Within PET-OMAD-S (machine-learned potential), AgCu₃Ru₄ in No. 166 is found to have an elastic Debye temperature θ_D of 371.9 K.

Within PET-OMat-S (machine-learned potential), NiMnTe₂ in No. 166 is found to have a formation energy of -0.03 eV atom⁻¹.

Within optB88-vdW, Cl_Se (site 2 of 4) in MoW₃Se₈ in No. 25 (site fraction 1/16) (remark: doubtful: the cell's symmetry or starting geometry may have kept it from a lower structure) is found to have a total magnetization of the cell of 0.001 μ_B and a maximum local spin moment of 0.000 μ_B.

super-Cmcm indium monoantimonide was studied in DFT (PBEsol), where its mean density of states in a window of roughly ±0.4 eV centred on E_F equals 0.370 states/eV per atom.

Within AM05, P_Se (next to 4 Hg) in Zn₂HgS₂Se in No. 156 (site fraction 1/6) (remark: doubtful: the moment doesn't fit the electron count, so bands are partly filled on this k-mesh) is found to have a calculated HOMO-LUMO energy gap ΔE_HL of 0.000 eV.

C15 ZrV2 in Fd-3m was studied in DFT (PBEsol), where its mean density of states in a window of roughly ±0.4 eV centred on E_F equals 1.700 states/eV per atom.

Within PBE0@PBE, the (110) face of Zn₃SO₂ in No. 36 (d_slab = 15.5 Å) is found to have a calculated bandgap of 3.67 eV.

The (100) surface of Ni2GeSi in P21 (13.8 Å film) was studied in DFT-LDA, where its vacuum work function equals 4.64 eV.

Within DFT-LDA, the (110) face of HgCo₂Ti in No. 225 (d_slab = 6.4 Å) (remark: doubtful: it includes the strain energy of another functional's geometry) is found to have a γ_surf of 2.01 J m-2.

The (001) surface of rutile SnO2 in P42/mnm (6.4 Å film) was studied in DFT (PBEsol), where its γ_surf equals 1.84 J m-2.

NbTaK₂O₆ in No. 160 was studied in optB86b-vdW, where its calculated bandgap equals 2.13 eV. In experiments on KTa0.5Nb0.5O3 (alloy), the band gap is 3.6 eV.

The (0001) face of hcp elemental manganese (d_slab = 4.0 Å) was studied in DFT (PBE) (remark: doubtful), where its vacuum work function equals 4.86 eV. Experimentally, Mn (I-43m) has a work function of 3.76 eV (photoelectric).

Neutral Bᵢ in simple cubic germanium (32-atom host supercell) was studied in GFN1-xTB (tight binding), where its mean density of states in a window of roughly ±0.4 eV centred on E_F equals 0.440 states/eV per atom.

Within DFT (PBE), the (112̄0) face of HgCdSSe in No. 160 (d_slab = 6.4 Å) (remark: doubtful: it includes the strain energy of another functional's geometry) is found to have a γ_surf of 0.23 J m-2.

Within DFT (PBEsol), the (101) face of FeZr₂ in No. 140 (d_slab = 8.3 Å) is found to have a mean density of states in a window of roughly ±0.2 eV centred on E_F of 1.279 states/eV per atom.

The (110) surface of rock-salt TiC in Fm-3m (15.3 Å film) was studied in DFT-LDA, where its vacuum work function equals 4.27 eV. As measured, the (110) surface of TiC (Fm-3m) has a work function of 3.7 eV ((110) face).

The (110) surface of SnSiO4 in C2221 (10.2 Å film) was studied in DFT (PBEsol), where its γ_surf equals 0.45 J m-2.

Within PW91, a (110) film of ZnPtSc₂ (with a thickness of about 9 Å) is found to have a vacuum work function of 3.66 eV.

Ag₂BaAs₂ in No. 139 was studied in DFT (PBEsol), where its V/N equals 22.7 Å^3/atom. Experimentally, Ag2BaAs2 (I4/mmm) has a volume of 23.02 Å³/atom (295 K, diffraction).

Within r2SCAN meta-GGA, a (10-10) film of GaZnAu (film thickness ~12 Å, plane indexed on the ordered lattice, Hg replacing the outermost Au atoms) is found to have a calculated bandgap of 0.00 eV.

Within r2SCAN meta-GGA, the (001) surface of β-SbO2 in C2/c (3.9 Å film) (remark: doubtful: it includes the strain energy of another functional's geometry) is found to have a γ_surf of 1.06 J m-2.

Within DFT (PBE), the (110) surface of TiGeSi in F222 (6.4 Å film) is found to have a calculated bandgap of 0.00 eV.

GaAlN2 in P3m1 was studied in PBE+D3, where its calculated largest energy gap near the Fermi level equals 2.806 eV and its calculated HOMO-LUMO energy gap ΔE_HL equals 2.806 eV.

Within SevenNet-0 (machine-learned potential), AgPdZn2 in P2/m is found to have a V/N of 15.7 Å^3/atom.